First-principles data

With DFT-LDA, we obtain for Fe2Co5Ni (I4/mmm) a density of states within about 0.2 eV of the Fermi level of 1.321 states/eV per atom, a spin polarisation near the Fermi level of -18.16 %, a largest spin moment on one atom of 2.343 μB, a magnetocrystalline anisotropy (positive for an easy axis) of -0.017 meV/atom, a magnetocrystalline anisotropy per volume (positive for an easy axis) of -0.266 MJ/m³ and an orbital moment of the most magnetic element of 0.050 μB.

With GGA-PBEsol, we obtain for UCu₂P₂O₁₀ (C2/m) (ε_biax = +1% in the (010) plane) a longest distance from O to its first shell of neighbours of 1.812 Å and a strain normal to the (010) plane of -0.706 %.

With GGA-PBEsol, we obtain for Hf₂CS MAX phase (P6₃/mmc) (ε_biax = -1% in the (0001) plane) a density of states within about 0.2 eV of the Fermi level of 0.169 states/eV per atom, an energy relative to the unstrained cell of 3.546 meV/atom and a mean in-plane stress, positive in tension of -3.695 GPa.

Calculations on Cr2MoSe4Te2 (P3m1) (at 3 GPa) with HSE (remark: not the ground state; doubtful) yield a calculated band gap of 0.00 eV.

With HSE, we obtain for NaBi₂TaO₆ (R3) (R3-type order, 29% pairs of dissimilar atoms) an energy relative to the R3 order with 100% unlike pairs of 43.35 meV/atom.

With optB88-vdW, we obtain for MgSc3O (Pm-3m) a density of states within about 0.2 eV of the Fermi level of 0.555 states/eV per atom.

With SevenNet-l3i5 (machine-learned potential), we obtain for MgTiO₃ (R3̄c) an elastic constant C44 of 89.35 GPa, a highest zone-centre vibration of the computed cell of 770.5 cm⁻¹, a Poisson's ratio (Hill average) of 0.298, a longitudinal speed of sound in a polycrystal of 8.938 km/s, a transverse speed of sound in a polycrystal of 4.798 km/s and an elastic Debye temperature of 728.5 K. In the lab, MgTiO3 (R-3) shows a Debye temperature of 687 K (from elastic constants, from the density and sound velocities measured by Liebermann). In the lab, MgTiO3 (ilmenite structure, R-3) shows a longitudinal speed of sound of 8.38 km/s (polycrystal) and a transverse speed of sound of 4.49 km/s (polycrystal).

Calculations on VTi5Al2 (R-3m) with GGA-PBEsol yield a density of 4.529 g/cm³, a mean distance to the nearest neighbour of 2.696 Å, a lattice constant a of 4.474 Å, a lattice constant c of 21.84 Å and a mean distance from the Ti site to its 8 nearest neighbours of 2.743 Å.

With GGA-PBEsol, we obtain for ordered Mg₀.₂₅Zn₀.₂₅Hg₀.₅Se₀.₂₅Te₀.₇₅ (Aem2) a formation energy of -0.43 eV per atom.

Calculations on HfN (P6₃/mmc) (NiAs-type input structure) with MACE-MPA-0 (machine-learned potential) yield an elastic constant C44 of 92.00 GPa, an energy relative to the P63/mmc structure of 337.9 meV/atom, a Poisson's ratio (Hill average) of 0.293, a longitudinal speed of sound in a polycrystal of 5.629 km/s, a transverse speed of sound in a polycrystal of 3.048 km/s and an elastic Debye temperature of 442.6 K. Experiment gives HfN (B1, Fm-3m) a Debye temperature of 421 K (calorimetric, computed per mole of metal atoms, not per mole of all atoms, low-temperature specific heat). Experiment gives HfN (cubic, Fm-3m) a Poisson's ratio of 0.25.

With evGW0@r2SCAN, we obtain for CsPbSiO3F (P-6m2) (on the lattice of CsPbCO3F) a calculated band gap of 5.28 eV.

With GLLB-SC, we obtain for Ca₂BiNbO₆ (C2/m) (uniaxial [010] strain of -2%) (remark: doubtful) a mean electron effective mass of 0.63 electron masses.